Hf3ZnCo2Ga3 (space group P-6, #174) by MS2 -> DOS near EF (about ±0.4 eV) 0.403 states/eV per atom
Nb, slab model of the (001) surface, approx. thickness 12 Å, Mo instead of the outermost Nb by DFT-PBE -> DOS near EF (about ±0.2 eV) 1.378 states/eV per atom, spin polarization near EF 2.12 %, largest local magnetic moment (spin contribution) 0.415 μB
NiO (space group R-3m, #166), neutral missing nickel atom, 28 atoms/cell by vdW-DF2 -> net μ_spin per cell 0.000 μB, largest local magnetic moment (spin contribution) 1.341 μB
AlN (space group Fm-3m, #225) by DFT-PBEsol -> G_Hill 229.0 GPa, Hill Young's modulus EH 532.7 GPa, elastic stiffness constant C11 456.0 GPa, elastic stiffness constant C12 167.4 GPa, elastic stiffness constant C44 312.0 GPa, Poisson's ratio (Hill) 0.163; vs expt.: AlN (P63mc): shear modulus = 137 GPa (ceramic, 298 K, hot-pressed), Young's modulus = 330 GPa (substrate ceramic), Poisson's ratio = 0.24 (ceramic, 298 K, hot-pressed)
RbKPtCl6 (space group F-43m) by PET-OMat-S (machine-learned potential) -> G_Hill 6.31 GPa, Hill Young's modulus EH 15.91 GPa, maximum phonon frequency at Γ (simulation cell) 324.7 1/cm, Poisson's ratio (Hill) 0.262, polycrystalline longitudinal elastic wave velocity vl 2.390 km/s, speed of sound (shear waves, polycrystal) 1.358 km/s
rutile TiO2 (110), 16.1 Å slab by Buckingham (force field) -> surface energy σ 1.79 J/m2; vs expt.: TiO2 (rutile, P42/mnm): mean surface energy = 2.2 J/m² (anhydrous surface)
AgAu4CuSn6 (space group R3) by DFT (r2SCAN) -> computed energy gap 0.00 eV
RbKSe3 (space group Cm) by DFT (r2SCAN) (remark: doubtful: it includes the strain energy of another functional's geometry) -> ΔHf -0.94 eV atom⁻¹
TiSnS4 (space group P2/m, #10) by PBE+D3(BJ) -> cell volume per atom 20.4 Å3/atom
SnZnSe2 (space group R3m, #160), 2D sheet, 3 ML by PBE+D3(BJ) -> cleavage energy Ecl 0.44 J/m2
fluorite-type SrCl2 (space group Fm-3m, #225) by r2SCAN+rVV10+SOC -> computed minimum direct band gap 5.884 eV; vs expt.: band gap = 7.5 eV (Cl K and L2)
B20 CoSi (space group P213, #198) by PW91 (remark: doubtful: it includes the strain energy of another functional's geometry) -> ΔHf -0.59 eV atom⁻¹; vs expt.: formation enthalpy = -100.4 kJ/mol, or -0.5203 eV/atom (298 K)
InSb (010) (space group Pmmn, #59), 12.0 Å slab by DFT-PBE -> workfunction 4.41 eV; vs expt.: InSb (F-43m): work function = 4.77 eV (300 K, photoelectric emission)
rhombohedral Sb (space group R-3m), Sn substituting for Sb, 1 in 32 by DFT-PBE -> substitution energy 0.00 eV
InScAl2O6 (space group P21/c), (010) surface, 10.3 Å film by PBE0 -> computed minimum direct band gap 3.968 eV
Sc2Ge2Te5 (space group P-3m1, #164), substitutional antimony impurity at the tellurium site (next to 3 Sc), 1 of 20 replaced by rev-vdW-DF2 -> substitution energy 1.95 eV